First-principles data

With r2SCAN meta-GGA, we obtain for MoSnGe2 (space group Pmc21) (on the lattice of SnPbGe2) an avg. NN distance r_NN of 2.641 angstrom and an average Mo-site bond length (4 nearest neighbors) of 2.599 angstrom.
Calculations on Hf3Si2 (space group P4/mbm) (-2% biaxial strain in the (110) plane) with DFT (PBEsol) (remark: without LO-TO splitting) yield a highest phonon wavenumber at q = 0 (without LO–TO splitting) of 452 cm^-1.
With rigid-ion Morse (force field), we obtain for ordered Mg1.5Zn0.5SiO4 (space group R-3m) a G_VRH of 100.5 GPa, a Young's modulus E in the Hill approximation of 255.4 GPa, an elastic constant C11 of 323.4 GPa, an elastic constant C12 of 121.6 GPa, an elastic constant C13 of 110.6 GPa and an elastic constant C33 of 337.5 GPa.
Calculations on ZnNaRbO2 (space group I4mm) with r2SCAN meta-GGA yield a computed minimum direct energy gap of 2.139 eV.
With SevenNet-l3i5 (machine-learned potential), we obtain for Mo4Cr (space group I4/m) an E_form of 0.02 eV/atom.
Calculations on ZrRuCoGa (space group F-43m) with PET-OMat-S (machine-learned potential) (remark: without LO-TO splitting) yield a highest phonon wavenumber at q = 0 (without LO–TO splitting) of 216 cm^-1.
Experimentally, AgGaS2 (I-42d) has a formation enthalpy of -302.8 kJ/mol (298 K, EMF). Calculations on chalcopyrite AgGaS2 (space group I-42d) with PET-OMAD-S+D3(BJ) (machine-learned potential) yield an E_form of -0.57 eV/atom.
With DFT (PBEsol), we obtain for ordered In0.5Ga0.5As0.75Sb0.25 (space group P3m1) (-1.6% uniaxial strain along [1-100]) a min. optical phonon freq. at Γ (imag. as negative) of 26.83 cm^-1.
With r2SCAN meta-GGA, we obtain for TaNbWCu (space group P4mm) a phonon-limited basal-plane resistivity at 300 K of 33.96 μΩ cm, a ρ_ph(300 K) along c of 29.83 μΩ cm, an electron-phonon mass enhancement parameter λ of 0.713 and an average distance an electron travels between collisions at 300 K of 3.566 nm.
With HSE06 hybrid DFT, we obtain for Mg2CdZn2O5 (space group R-3m) (+1.5% uniaxial strain along [1-100], other dimensions held) a computed minimum direct energy gap of 3.097 eV.
Calculations on CdPb4STe4 (space group R-3m) with r2SCAN+SOC (remark: doubtful: it includes the strain energy of another functional's geometry) yield an E_form of -0.43 eV/atom.
In experiments on unstrained AlAgS2 (P3m1), the volume is 18.14 Å³/atom (diffraction). Calculations on AlAgS2 (space group P3m1) (+0.5% biaxial strain in the (10-10) plane) with HSE06 hybrid DFT yield a cell volume per atom of 18.5 Å^3/atom.
Calculations on Pt3Ir6ZrHf2 (space group C2/m) (+1.5% biaxial strain in the (001) plane, other dimensions held) with r2SCAN meta-GGA (remark: without LO-TO splitting) yield a highest phonon wavenumber at q = 0 (without LO–TO splitting) of 205 cm^-1.
Calculations on BaLaZn4 (space group P6/mmm) with PET-OMat-S (machine-learned potential) yield a min. optical phonon freq. at Γ (imag. as negative) of 40.84 cm^-1.
With PBEsol+D3(BJ), we obtain for CuSr (space group R-3m) a mean density of states in a window of roughly ±0.2 eV centred on E_F of 0.565 states/eV per atom and a mean Fermi speed of 4.581 10⁵ m/s.
Calculations on SnFr2Cl4 (space group I4/mmm) with DFT (PBEsol) yield a computed band-gap energy of 1.32 eV.
Calculations on GaRuAg (space group Pmmm) with HSE06 hybrid DFT (remark: without LO-TO splitting) yield a highest phonon wavenumber at q = 0 (without LO–TO splitting) of 308 cm^-1.
With PBEsol+D3(BJ)-ATM, we obtain for ordered Cd0.25Mg0.75S0.75Se0.25 (space group Pmm2) an E_form of -1.21 eV/atom.
Calculations on ScGa2AsS3 (space group Cm) with r2SCAN meta-GGA yield a density of 3.423 g/cm3, an avg. NN distance r_NN of 2.308 angstrom, a cell parameter a of 13.68 angstrom, a b-axis lattice constant of 3.879 angstrom, a cell parameter along the c axis of 6.573 angstrom and a β angle of the conventional unit cell of 98.67 degrees.
Calculations on Ru2SrGe2 (space group I4/mmm) with PBEsol+SOC yield a mean density of states in a window of roughly ±0.2 eV centred on E_F of 0.440 states/eV per atom.
Calculations on VSc3O4Cl4 (space group Fmm2) with LDA+U yield a magnetic moment of 0.17 μB per atom.
Calculations on Sr2CaAg3 (space group P4/mmm) with DFT (PBEsol) yield a computed band-gap energy of 0.00 eV.
With HSE06 hybrid DFT, we obtain for Ga4NP2As (space group Cm) a computed band-gap energy of 0.42 eV.
Calculations on ordered Nb0.5Ta0.5Mo2 (space group Cmmm) with HSE06 hybrid DFT yield a mean density of states in a window of roughly ±0.2 eV centred on E_F of 0.343 states/eV per atom.